Task: estimate the r2SCAN meta-GGA result for B19 MoPt.
Answer: unit-cell edge length a 4.477 Å, cell length b 2.729 Å, lattice parameter c 4.951 Å, ρ 15.98 g/cc, average nearest-neighbor distance 2.729 Å and mean Pt–neighbor distance (12 nearest neighbors) 2.777 Å
As measured, it has a = 4.475, b = 2.729, c = 4.914 Å (on the paper's own axes). As measured, MoPt (phase not stated) has a density of 15.7 g/cm³ (approximate).

Task: estimate the r2SCAN meta-GGA result for Ag2ZnCdInGa (space group Pm) (2/2 SL) (remark: doubtful: the k-mesh, or the interpolation on it, may be too coarse).
Answer: unit-cell edge length a 6.930 Å, cell length b 3.156 Å and lattice parameter c 10.53 Å

Q: What does HSE06 hybrid DFT give for Ba4SeSTe2 (space group Pmm2)?
A: The unit-cell edge length a is 4.758 Å, the cell length b is 6.826 Å, the lattice parameter c is 9.624 Å, the ρ is 4.864 g/cc, the average nearest-neighbor distance is 3.303 Å and the mean Ba–neighbor distance (6 nearest neighbors) is 3.395 Å.

Q: What does r2SCAN meta-GGA give for SnPbSb2O4Cl2 (space group Amm2)?
A: The unit-cell edge length a is 5.433 Å, the cell length b is 5.546 Å, the lattice parameter c is 12.39 Å, the ρ is 6.263 g/cc, the average nearest-neighbor distance is 2.378 Å and the mean Sb–neighbor distance (4 nearest neighbors) is 2.116 Å.

Q: What does r2SCAN meta-GGA give for Cr2Rh (space group Fd-3m)?
A: The unit-cell edge length a is 6.627 Å, the ρ is 9.443 g/cc, the average nearest-neighbor distance is 2.478 Å and the mean Rh–neighbor distance (16 nearest neighbors) is 2.778 Å.

Task: estimate the DFT (PBEsol) result for RuNiPt4 (space group Amm2).
Answer: unit-cell edge length a 4.475 Å, cell length b 2.706 Å, lattice parameter c 14.01 Å, ρ 18.41 g/cc, average nearest-neighbor distance 2.668 Å and mean Ni–neighbor distance (12 nearest neighbors) 2.700 Å

Task: estimate the r2SCAN meta-GGA result for BaAg2Al (space group Cmcm).
Answer: unit-cell edge length a 4.391 Å, cell length b 12.54 Å, lattice parameter c 7.591 Å, ρ 6.040 g/cc, average nearest-neighbor distance 2.844 Å and mean Ba–neighbor distance (19 nearest neighbors) 3.874 Å

Task: estimate the r2SCAN meta-GGA result for D023 ZrAl3.
Answer: unit-cell edge length a 3.998 Å, lattice parameter c 17.22 Å, ρ 4.156 g/cc, average nearest-neighbor distance 2.828 Å and mean Zr–neighbor distance (12 nearest neighbors) 2.902 Å
In the lab, ZrAl3 (I4/mmm) shows a = 4.014, c = 17.315 Å (powder X-ray diffraction) and a density of 4.098 g/cm³ (X-ray density).

Q: What does r2SCAN meta-GGA give for NiB (space group Cmcm)?
A: The unit-cell edge length a is 2.920 Å, the cell length b is 7.307 Å, the lattice parameter c is 2.962 Å, the ρ is 7.306 g/cc, the average nearest-neighbor distance is 1.934 Å and the mean B–neighbor distance (2 nearest neighbors) is 1.783 Å.
As measured, it has a = 2.93 Å (oC8, on the paper's own axes) and a density of 7.13 g/cm³ (CrB type).

Task: estimate the r2SCAN meta-GGA result for YAuO2 (space group P63/mmc).
Answer: unit-cell edge length a 3.555 Å, lattice parameter c 12.07 Å, ρ 7.992 g/cc, average nearest-neighbor distance 2.087 Å and mean Y–neighbor distance (6 nearest neighbors) 2.281 Å

Q: What does DFT (PBEsol) give for CaBi2O4 (space group C2/m)?
A: The unit-cell edge length a is 11.22 Å, the cell length b is 3.503 Å, the lattice parameter c is 6.573 Å, the ρ is 7.235 g/cc, the average nearest-neighbor distance is 2.207 Å and the conventional unit cell angle β is 111.9 °.

Task: estimate the r2SCAN meta-GGA result for HfTiGe4 (space group Amm2).
Answer: unit-cell edge length a 3.710 Å, cell length b 3.722 Å, lattice parameter c 14.71 Å, ρ 8.454 g/cc, average nearest-neighbor distance 2.635 Å and mean Hf–neighbor distance (10 nearest neighbors) 2.863 Å